PBEsol run on MnFePtCo in Imm2 finished: volume = 11.9 Å³ per atom
r2SCAN run on MgV2TaO6 in R3 finished: volume = 10.7 Å³ per atom
PET-OMAD-S+D3(BJ) (machine-learned potential) run on C4H4Cl2 in P-1 finished: volume = 12.6 Å³ per atom
PBEsol run on Ta3CoNi2Si3 in P3m1 finished: volume = 14.8 Å³ per atom
GFN1-xTB (tight binding) run on Ga3SbAs4 in P3m1 finished: volume = 25.3 Å³ per atom
r2SCAN run on KAc2OsSe6 in Fm-3m finished: volume = 28.2 Å³ per atom
optPBE-vdW run on Cu2CrI6 in R3 finished: volume = 33.9 Å³ per atom
PBEsol run on In3B2As5 in Imm2 finished: volume = 21.4 Å³ per atom
HSE06 run on Ni8Si in I4/mmm (remark: doubtful) finished: volume = 10.9 Å³ per atom
MS2 run on HfAuB4 in P6/mmm finished: volume = 10.3 Å³ per atom
r2SCAN run on V6CrGe in P-3 finished: volume = 13.1 Å³ per atom
PBEsol run on MgTe in P6_3/mmc, at 4 GPa finished: volume = 28.7 Å³ per atom [experimental value: MgTe (P63mc) at ambient pressure: volume 32.42 Å³/atom (diffraction)]
PBEsol run on Ba3Mn2FeO9 in P3m1 finished: volume = 12.0 Å³ per atom
SevenNet-l3i5 (machine-learned potential) run on AgCNSe in Pnnm, -1.2% biaxial strain in the (010) plane finished: volume = 23.8 Å³ per atom
SevenNet-l3i5 (machine-learned potential) run on Mn3Si2 in R-3m finished: volume = 12.9 Å³ per atom
r2SCAN run on L10 NiPt in P4/mmm, +2.4% biaxial strain in the (100) plane finished: volume = 13.5 Å³ per atom
N12 run on K2Ru4As3P in Amm2 finished: volume = 20.8 Å³ per atom
MACE-MPA-0 (machine-learned potential) run on In4GaN5 in R-3m finished: volume = 12.3 Å³ per atom
rev-vdW-DF2 run on Pb4H8N2S2 in C2/c finished: volume = 17.2 Å³ per atom
PBEsol run on Ca4Hf3TiO11 in Pm finished: volume = 13.1 Å³ per atom
WC run on Zn5SeTe4 in I-4 finished: volume = 27.5 Å³ per atom
MACE-MPA-0 (machine-learned potential) run on ScAl3N4 in R3m, -0.75% biaxial strain in the (11-20) plane finished: volume = 11.5 Å³ per atom
PET-MAD-S 1.6 (machine-learned potential) run on K2NaLaF6 in P4/mcc finished: volume = 17.8 Å³ per atom
HSE06 run on wolframite-type GaTaO4 in P2/c, ε_biax = +2% in the (010) plane finished: volume = 10.8 Å³ per atom